At the B3PW91 level, Ge2STe (space group Cm) (+1% biaxial strain in the (100) plane) shows a calculated minimum direct band gap of 1.294 eV.
According to HISS+SOC, Ba2Ag2SeTeBr2 (space group P4mm) has a calculated minimum direct band gap of 2.259 eV, a directional harmonic mean hole mass ⟨1/m_h*⟩⁻¹ of 0.635 m_0, a Voigt–Reuss–Hill shear modulus of 13.34 GPa, a VRH Young's modulus of 35.31 GPa, an elastic modulus C11 of 55.96 GPa and an elastic modulus C12 of 22.74 GPa.
According to HSE, MgGa₂SiN₄ (space group Pmm2) (at the lattice parameters of MgGa₂GeN₄) has a calculated minimum direct band gap of 2.714 eV.
According to N12, Nb2PtPd (space group I4/mmm) has a near-Fermi-level density of states (DOS, window half-width ≈ 0.2 eV) of 0.750 states/eV per atom and an avg. Fermi velocity v_F of 5.210 10⁵ m/s.
According to HSE, Mo (space group Im-3m) (+1.6% biaxial strain in the (110) plane) has a calculated E_gap of 0.00 eV. Experiment gives unstrained Mo (Im-3m) a band gap of 0 eV (a metal, no gap).
According to GGA-PBEsol, half-Heusler HfPtGe (uniaxially strained by +1.2% along [001]) has an E_strained − E_unstrained of 1.045 meV per atom and a tension-positive uniaxial stress of 1.508 GPa.
According to r²SCAN, FeRhAl₂ (space group P4/mmm) has a net magnetic moment μ of 0.10 μ_B/atom.
At the GGA-PBEsol level, NbMoIr₂Al₄ (space group P4̄m2) shows an elastic modulus C33 of 271.4 GPa, an elastic modulus C44 of 86.35 GPa and a Poisson's ratio from the Hill-averaged bulk and shear moduli of 0.339.
At the PET-OMAD-S (machine-learned potential) level, BaAg₃Ge (space group I4mm) shows an elastic modulus C44 of 19.49 GPa, a Poisson's ratio from the Hill-averaged bulk and shear moduli of 0.374, a v_L (polycrystal) of 3.278 km s⁻¹, a polycrystalline transverse sound velocity of 1.472 km s⁻¹ and a Debye temperature from elastic constants of 173.9 K.
According to LDA, Ti₂NiAu (space group P4mm) has a near-Fermi-level density of states (DOS, window half-width ≈ 0.2 eV) of 0.733 states/eV per atom and an avg. Fermi velocity v_F of 2.995 10⁵ m/s.
According to HSE, K₂PbHgCl₆ (space group R3) has a calculated E_gap of 2.81 eV.
According to GGA-PBEsol, α-Sr₂VO₄ (biaxially strained by +2.4% in the (100) plane) has a near-Fermi-level density of states (DOS, window half-width ≈ 0.2 eV) of 0.326 states/eV per atom, a degree of spin polarisation around E_F of 83.12 %, a largest single-site spin moment (m_max) of 0.633 Bohr magnetons, an E_strained − E_unstrained of 12.66 meV per atom and an average of the two in-plane principal stresses (tension taken as positive) of 6.283 GPa.
At the B3PW91 level, NaLiCa₂AsP (space group Pmm2) (1/1 SL) shows a calculated E_gap of 2.84 eV.
At the r²SCAN level, Sc2InGaN4 (space group R3m) shows a low-frequency dielectric constant of 45.6.
According to PBEsol+D3(BJ), zinc blende BP (space group F4̄3m) (under +4.5% shear between [110] and [001]) has an E_strained − E_unstrained of 13.88 meV per atom and a shear stress of 8.739 GPa.
According to HSE, PtNiGeSi (space group Pmm2) (under an applied pressure of 5 GPa) has a mean atomic volume of 13.4 A^3/atom.
At the N12 level, CsTlHgS₂ (space group P2/c) shows a mean atomic volume of 38.7 A^3/atom.
At the GGA-PBEsol level, SrAl2Te4 (space group I422) shows a Voigt–Reuss–Hill shear modulus of 17.31 GPa, a VRH Young's modulus of 43.10 GPa, an elastic modulus C11 of 39.52 GPa, an elastic modulus C12 of 19.80 GPa and an elastic modulus C13 of 16.77 GPa.
At the r2SCAN+D4 level, KClF6 (space group R-3) (remark: without LO-TO splitting) shows a top zone-centre optical mode of 572 cm-1.
At the r²SCAN level, TiGeP2O (space group Cc) shows an E_form of -0.81 eV per atom.
At the GGA-PBEsol level, MgCdGe₂P₃As (space group P1) shows an E_form of -0.18 eV per atom.
At the PET-MAD-S 1.6 (machine-learned potential) level, WO2 (space group Fm-3m) shows a mean atomic volume of 9.6 A^3/atom. In the lab, WO2 (P21/c) shows a volume of 11.09 Å³/atom (diffraction).
At the SCAN+rVV10 level, ZrWN₂ (space group P6̄) shows a near-Fermi-level density of states (DOS, window half-width ≈ 0.4 eV) of 0.166 states/eV per atom.
At the PET-OMAD-S (machine-learned potential) level, ordered Sn₀.₁₂₅Si₀.₃₇₅Ge₀.₅ (space group P4̄3m) shows a highest Γ-point phonon frequency of the simulation cell of 378.3 cm-1 and a mixing energy relative to SiGe and SnGe in the F4̄3m structure of 33.86 meV per atom.
According to PET-OMat-S (machine-learned potential), CoIr7 (space group Fm-3m) has a softest optical mode frequency at q = 0 (negative if unstable) of 84.71 cm-1.
According to HISS, MgRuGa (space group Pmmm) (+2.4% biaxial strain in the (100) plane) has a near-Fermi-level density of states (DOS, window half-width ≈ 0.2 eV) of 0.342 states/eV per atom, an avg. Fermi velocity v_F of 7.116 10⁵ m/s, an E_strained − E_unstrained of 11.85 meV per atom and an average of the two in-plane principal stresses (tension taken as positive) of 4.198 GPa.
At the HSE12s level, TaPO5 (space group P4/nmm) shows a calculated E_gap of 5.71 eV.
At the GAM level, Lu₂Cu₂S₂TeSe (space group Cm) shows a mean atomic volume of 24.5 A^3/atom.
At the r²SCAN level, MnZn₃Te₄ (space group P4̄2m) shows a calculated E_gap of 1.75 eV.
At the BEEF-vdW level, MgLa₂SiO₆ (space group R3̄) shows an E_form of -3.22 eV per atom.
At the AM05 level, W₃Rh (space group Pm3̄m) (at the lattice parameters of W₃Ag) shows a calculated E_gap of 0.00 eV.
According to HSE, YTiAg₄ (space group Cmmm) (at the lattice parameters of YScAg₄) has a calculated E_gap of 0.00 eV.